First-principles data

Crystal; Space group; System; Functional; Remark; Result; expt.
V4WC4N; R-3m; -; r2SCAN+rVV10; -; density of states N(E) averaged over approximately EF ± 0.2 eV 0.496 states/eV per atom; -
NaHSe; P2₁/m; -; PBE0; -; compression modulus 18 GPa; -
BAlPSb; Pmm2; -; r²SCAN; -; "density ρ 4.189 g/cm^3; average nearest-neighbor distance 2.168 angstrom"; -
C₂₈H₁₀F₈Se₄; P2₁/c; on the lattice of C28H10F8S4; PBE0-1/3; -; theoretical band gap 3.05 eV; -
Zn₂IrY₃; P4/mmm; -; MACE-MPA-0 (machine-learned potential); -; formation energy from the elements -0.54 eV/atom; -
antifluorite Rb₂O; -; at 1.5 GPa; r²SCAN; -; volume per atom 24.4 Å³/atom; Rb2O (Fm-3m) at ambient pressure: volume = 25.52 Å³/atom (diffraction)
NbSrPS₂; P4/mmm; -; PBEsol; -; density of states N(E) averaged over approximately EF ± 0.2 eV 0.340 states/eV per atom; -
Ba₂NaO₆At; Fm3̄m; -3.6% uniaxial strain along [001], other dimensions held; DSH; -; theoretical minimum direct energy gap 4.549 eV; -
Al₂Mn₅C₃; R3̄m; -; PBEsol; -; formation energy from the elements -0.18 eV/atom; -
C₃H₉Br₂IS; C2/c; at 2 GPa; PBEsol; -; lowest zone-centre optic mode frequency (negative when imaginary) 17.09 cm⁻¹; -
Cu₅Ru₃Ta₈; P4mm; -; MACE-MPA-0 (machine-learned potential); without LO-TO splitting; maximum zone-center phonon frequency (no LO-TO splitting) 191 cm⁻¹; -
AlNb₂TiC₃; R3m; -; r²SCAN; -; theoretical band gap 0.00 eV; -